Computed values

As measured, LiLuF4 (I41/a) has a band gap of 10.4 eV (scheelite, single crystal). At the HSE06 level, scheelite-type LiLuF4 shows a theoretical band-gap energy of 10.07 eV. According to HSE06, BiZn(OH)Te2·3H2O (Cm) has a theoretical band-gap energy of 1.73 eV. At the r2SCAN level, Dy4VMn3B16 (Pm) (remark: 4f levels left out) shows a theoretical band-gap energy of 0.00 eV. According to r2SCAN, CoPtO3 (R-3) has a theoretical band-gap energy of 1.21 eV. At the HSE06 level, RbNbS2 (P63/mmc) shows a theoretical band-gap energy of 1.24 eV. According to r2SCAN, ordered Sn0.5Si0.5Se2 (I-4) has a theoretical band-gap energy of 2.00 eV. Measurements on ScPO4 (I41/amd) find a band gap of 7.2 eV. At the HSE06 level, xenotime-type ScPO4 shows a theoretical band-gap energy of 6.70 eV. At the HSE06 level, CaNb2O4 (Pbcm) shows a theoretical band-gap energy of 2.08 eV. At the HSE06 level, elpasolite Cs2KCrF6 shows a theoretical band-gap energy of 5.96 eV. At the HSE06 level, HgTiO3 (R3c) shows a theoretical band-gap energy of 2.79 eV. According to r2SCAN, CoNi7Si8 (P-1) has a theoretical band-gap energy of 0.00 eV. According to HSE06, TlBiHf2(BO3)4 (R-3) has a theoretical band-gap energy of 4.90 eV. At the DD-r²SCANH with spin-orbit coupling level, ordered Ga2Te1.75Se1.25 (Pm) shows a theoretical band-gap energy of 1.88 eV. At the r2SCAN level, Ta2NbMoCN3 (P3m1) shows a theoretical band-gap energy of 0.00 eV. According to r²SCAN+U, Mn7IrO16 (Cmmm) has a theoretical band-gap energy of 0.00 eV. According to r2SCAN, Au5CdSi (P4/mmm) has a theoretical band-gap energy of 0.00 eV. According to HSE06, MgCd3Sb2As6 (P1) has a theoretical band-gap energy of 1.03 eV. At the HSE06 level, BOF (Pca21) shows a theoretical band-gap energy of 11.19 eV. At the HSE06 level, Ni5Al6O14 (P2/m) shows a theoretical band-gap energy of 4.56 eV. At the r2SCAN level, BaHgSn (P63/mmc) shows a theoretical band-gap energy of 0.00 eV. At the HSE06 level, TbMoN3 (I41) (remark: 4f levels left out) shows a theoretical band-gap energy of 1.70 eV. When Mg3N2 (Ia-3) is measured, the band gap is 2.8 eV. According to HSE06, Mg3N2 (Ia-3) has a theoretical band-gap energy of 2.78 eV. According to HSE06, MgGe(BO3)2 (R-3) has a theoretical band-gap energy of 6.60 eV. At the DD-r²SCANH with spin-orbit coupling level, InGa3Se4 (P63mc) shows a theoretical band-gap energy of 1.85 eV.